Simulation summary

Task: estimate the WC result for MgZn5Se6 (Cm).
Answer: hole mass (harmonic mean over directions) 0.277 m_e and energy of mixing from MgSe and ZnSe in the R3m structure 6.204 meV/atom

Q: What does DFT (r2SCAN) give for rhombohedral Al2B4N5Sb (R3)?
A: The hole mass (harmonic mean over directions) is 1.294 m_e, the shear modulus (Hill average) is 102.8 GPa, the Young's modulus (Hill average) is 258.4 GPa, the elastic constant C11 is 440.3 GPa and the elastic constant C12 is 129.7 GPa.

Task: estimate the optB88-vdW result for Rb5NaH6 (P-62m).
Answer: hole mass (harmonic mean over directions) 1.740 m_e and energy of mixing from NaH and RbH in the P63/mmc structure 22.38 meV/atom

Task: estimate the LAK result for tetragonal LiBSnO4 (I-4) (remark: doubtful).
Answer: hole mass (harmonic mean over directions) 2.779 m_e

Q: What does LAK give for trigonal Mg3HgS2Te2 (P3m1)?
A: The hole mass (harmonic mean over directions) is 0.296 m_e.

Q: What does DFT (PBEsol) give for monoclinic Rb2Ra2SO2 (C2/m) (remark: doubtful)?
A: The hole mass (harmonic mean over directions) is 1.142 m_e.

Task: estimate the DFT (r2SCAN) result for cubic LiYAuGa (F-43m).
Answer: hole mass (harmonic mean over directions) 0.258 m_e

When CuAlO2 (delafossite 3R, R-3m) is measured, the hole mass is 0.9 m_e (single crystal, in the basal plane, 300 K, ARPES).
Q: What does DFT (r2SCAN) give for β-CuAlO2 (remark: doubtful)?
A: The hole mass (harmonic mean over directions) is 5.990 m_e.

Task: estimate the r2SCAN+D3(BJ)-ATM result for monoclinic Ca4PBiBrCl (P2/m).
Answer: hole mass (harmonic mean over directions) 0.452 m_e and highest zone-centre vibration of the computed cell 263.6 cm⁻¹

Task: estimate the mBEEF result for tetragonal LiBaOH (P4/nmm) (remark: doubtful).
Answer: hole mass (harmonic mean over directions) 0.985 m_e

Q: What does DFT-LDA give for orthorhombic La2YC3O9F3 (Amm2) (remark: doubtful)?
A: The hole mass (harmonic mean over directions) is 2.258 m_e.

Q: What does r2SCAN+D3(BJ)-ATM give for orthorhombic CsRb4ICl4 (Imm2) (remark: doubtful)?
A: The hole mass (harmonic mean over directions) is 2.012 m_e.